We ran GGA-PBEsol on a molybdenum atom occupying a tantalum lattice site (Mo_Ta) in AlTaO4 [P2/c] (1 out of 4) (remark: doubtful) and found that its largest spin moment on one atom is 0.764 μB.
When ordered Ta0.5Nb0.5Co2 [F-43m] is calculated with GGA-PBEsol (remark: doubtful), the largest spin moment on one atom is 0.192 μB.
When ordered EuHg0.5Cd0.5 [I4/mmm] is calculated with SCAN, the largest spin moment on one atom is 6.642 μB.
Measurements on MnS (α, Fm-3m) find an ordered moment of 5 μB (for Mn, low temperature, neutron diffraction). When MnS [R-3m] is calculated with GGA-PBEsol, the largest spin moment on one atom is 3.973 μB.
In the lab, NiO (Fm-3m) shows an ordered moment of 2 μB (rock salt, for Ni). When NiO [Fm-3m] is calculated with r²SCAN (remark: not the ground state), the largest spin moment on one atom is 1.694 μB.
We ran HSE on Na2Li4MnCl8 [I4/mmm] and found that its largest spin moment on one atom is 4.500 μB.
When Cd substituting for Al in Ga3AlN4 [P3m1] (under +3% of biaxial strain in the (0001) plane, 1 in 4) is calculated with GGA-PBE, the largest spin moment on one atom is 0.072 μB.
In experiments on FePb2TaO6 (alloy, R3m), the ordered moment is 3.08 μB (for Fe, 10 K, neutron powder diffraction). We ran RPBE on FePb2TaO6 [Fm-3m] and found that its largest spin moment on one atom is 4.013 μB.
We ran PBE+U on Sr2SbVO6 [Fm-3m] and found that its largest spin moment on one atom is 1.920 μB.
We ran GGA-PBE on a tantalum atom occupying a hafnium lattice site (Ta_Hf) (8-fold site) in ordered Hf0.75Ti0.25O2 [Fmm2] (1 out of 6) and found that its largest spin moment on one atom is 0.327 μB.
When the neutral bismuth vacancy (V_Bi) (site 1 of 2) in Na2AgBi3S6 [P-1] (24 atoms per supercell) is calculated with r²SCAN, the largest spin moment on one atom is 0.182 μB.
Experimentally, CsNiCl3 (P63/mmc) has an ordered moment of 0.9 μB (for Ni, neutron diffraction). We ran LDA on CsNiCl3 [P63/mmc] and found that its largest spin moment on one atom is 1.391 μB.
We ran r²SCAN on the neutral phosphorus vacancy (V_P) (next to 4 Al) in ordered In0.5Al0.5P [P-4m2] (32 atoms per supercell) and found that its largest spin moment on one atom is 0.054 μB.
We ran GGA-PBEsol on an antimony atom occupying a copper lattice site (Sb_Cu) in GeCu2O4 [Fddd] (1 out of 8) and found that its largest spin moment on one atom is 0.531 μB.
We ran r²SCAN on a neutral Si vacancy (next to 4 N) in BaSi6N8O [Imm2] (32-atom cell) (remark: doubtful: two programs disagree under PBEsol) and found that its largest spin moment on one atom is 1.128 μB.
When hexagonal GdCl3 is calculated with GGA-PBEsol, the largest spin moment on one atom is 6.791 μB.
When a thin film exposing the (110) face of TiN (thickness of about 9 Å, with substitution of the outermost Ti by Cr) is calculated with GGA-PBE (remark: doubtful), the largest spin moment on one atom is 1.403 μB.
We ran GGA-PBEsol on a nitrogen atom occupying an oxygen lattice site (N_O) (site 3 of 6) in MgZn5O6 [P3m1] (dopant: N, 16.7%) (remark: doubtful) and found that its largest spin moment on one atom is 0.591 μB.
We ran GGA-PBE on a bismuth atom occupying a selenium lattice site (Bi_Se) in ordered CdS0.5Se0.5 [P3m1] (1 out of 9) and found that its largest spin moment on one atom is 0.549 μB.
When the (11-20) surface of AgCrS2 [R3m] (5.2 Å film) is calculated with LDA, the largest spin moment on one atom is 3.113 μB.
When the (010) surface plane of HfVO4 [Cmmm] (13.2 Å thick film) is calculated with HSEsol, the largest spin moment on one atom is 0.821 μB.
We ran GGA-PBEsol on a rhenium atom occupying a niobium lattice site (Re_Nb) (site 2 of 2) in LaYNb2O8 [C2] (1 out of 4) (remark: doubtful) and found that its largest spin moment on one atom is 0.744 μB.
When CdCoC2O6 [R-3] is calculated with PBEsol+U, the largest spin moment on one atom is 2.580 μB.
When MnGeO3 (R-3) is measured, the ordered moment is 4.6 μB (for Mn, 4.2 K, time-of-flight neutron powder diffraction). When MnGeO3 ilmenite is calculated with r²SCAN, the largest spin moment on one atom is 4.507 μB.